compound & space group & case & method & remark & result & experimental value \\
\hline
rhombohedral In$_{2}$Ga$_{3}$P$_{5}$ & R3m & - & PET-OMAD-S+D3(BJ) (machine-learned potential) & - & lowest optical phonon frequency at Γ (imaginary shown as negative) 40.03 cm^-1 & - \\
trigonal ZrSnSe$_{4}$ & P-3m1 & substitutional In on the Sn site, sublattice concentration 1/4 & r2SCAN+D3(BJ) & doubtful: the moment doesn't fit the electron count, so bands are partly filled on this k-mesh & calculated maximum bandgap in the neighbourhood of the Fermi energy 0.606 eV; calculated energy of the lowest unoccupied state relative to the highest occupied state 0.000 eV & - \\
orthorhombic Sb$_{2}$Se$_{3}$ & Pnma & - & PBE+D3(BJ) & - & average volume per atom 26 Å^3/atom & volume = 26.92 Å³/atom (diffraction) \\
(010) orthorhombic Cd$_{2}$SnO$_{4}$ surface & - & d$_{slab}$ = 14.9 Å & DFT-PBE & - & ionization potential (IP) 5.8 eV & - \\